Simulation summary

## GeS2 (space group Pbam), gap: HSE06, wavelength: 589, thickness: 500
r2SCAN results
calculated Kane energy of the transition across the least direct gap: 0.00 eV

## LiAuS2 (space group C2/m)
r2SCAN results
calculated band gap: 0.3 eV

## AuCsIBr2 (space group I4/mmm)
HSE06 results
calculated least direct gap: 0.97 eV

## LiTe3 (space group Im-3m)
r2SCAN+rVV10 results
formation energy: -0.4 eV/atom

## ZrRb2Te2Se (space group Cmc21), gap: HSE06, wavelength: 589, thickness: 500
r2SCAN+rVV10 with independent particles and HSE06's gap results
electronic permittivity by independent particles: 5.40

## CrTlGeS4 (space group Pm)
r2SCAN results
volume: 23 Å³/atom

## CoCs2O3 (space group Cmcm)
r2SCAN+U results
magnetic moment: 0.0 μB/atom

## Cu2Pt6Re (space group P-3m1)
r2SCAN+rVV10 results
formation energy: -0.1 eV/atom

## PtMg2Y (space group Fm-3m)
r2SCAN results
width of the hyperbolic range of photon energy: 0.00 eV
chroma C*: 6
lightness L*: 76
redness a*: 6
yellowness b*: -2
least plasma energy over polarisations: 4.33 eV

## Li2CN2 (space group I4/mmm)
DD-r2SCANH results
calculated band gap: 6.6 eV

## delafossite AlCuO2 (space group R-3m)
HSE06 results
electronic permittivity: 4.56
lowest optical vibration at Γ: 152 cm⁻¹
highest vibration at Γ, with the longitudinal shift: 888 cm⁻¹
lab value: electronic permittivity 5.1 (single crystal, in the basal plane, fit to refractive-index dispersion from interference fringes)

## MnZrAs (space group F-43m)
r2SCAN results
volume: 18 Å³/atom

## ordered SrSe0.5S0.5 (space group R-3m)
a calculation of effective masses (r2SCAN on HSE06's structure, without spin-orbit coupling) results
hole mass in the lightest direction: 0.84 mₑ
hole mass in the heaviest direction: 1.06 mₑ
holes' distance to the next band at their edge: 0.00 eV
least vertical distance from the electrons' band to the next, near its edge, in r2SCAN: 2.53 eV
holes' least distance to the next band, among the states near their edge: 0.00 eV
distance from the electrons' edge to the other spin's: 0.00 eV

## La2AsO4N3 (space group P-1)
r2SCAN+rVV10 results
calculated band gap: 4.1 eV

## Sr2Y2P3H (space group R-3m), temperature: 300
PET-OMat, anharmonic (SCPH), static frequency at 300 K, on a structure that the potential relaxed and DFT didn't results
static frequency of the lowest optical mode at Γ at 300 K by SCPH in a learned potential: 55 cm⁻¹

## ordered Sc0.5Ga0.5N (space group Pmc21)
r2SCAN+rVV10 results
magnetic moment: 0.0 μB/atom

## Ni2MgP2 (space group I4/mmm)
r2SCAN results
formation energy: -0.6 eV/atom

## Cs3H(SH)2 (space group C2/m), gap: HSE06, wavelength: 589, thickness: 500
r2SCAN+rVV10 with independent particles and HSE06's gap, where absorption reaches 1 per μm results
remark: by direct transitions alone, 0.19 eV above the indirect gap
photon energy at which absorption reaches 1 per μm: 4.19 eV

## CdLiCsS2 (space group P3m1)
r2SCAN results
magnetic moment: 0.0 μB/atom

## Ti3Ca2O8 (space group P2/m)
HSE06 results
calculated band gap: 4.2 eV

## θ-CuAl2 (space group I4/mcm)
PBEsol results
coherence length without defects: 4578 nm
product of λ and the phonons' mean square energy: 254 meV²
London penetration depth without defects: 26 nm
logarithmic mean energy of the phonons that couple: 21.4 meV

## Ti2TcCu (space group Fm-3m)
r2SCAN+rVV10 results
calculated band gap: 0.0 eV

## SnY2C (space group P63/mmc)
r2SCAN+rVV10 results
density: 5.75 g/cm³
energy above competing phases: 62 meV/atom
cohesive energy: 5.66 eV/atom
states at Fermi level: 0.27 per eV per atom

## LuBa2KSi2O8 (space group C2/c)
r2SCAN results
magnetic moment: 0.0 μB/atom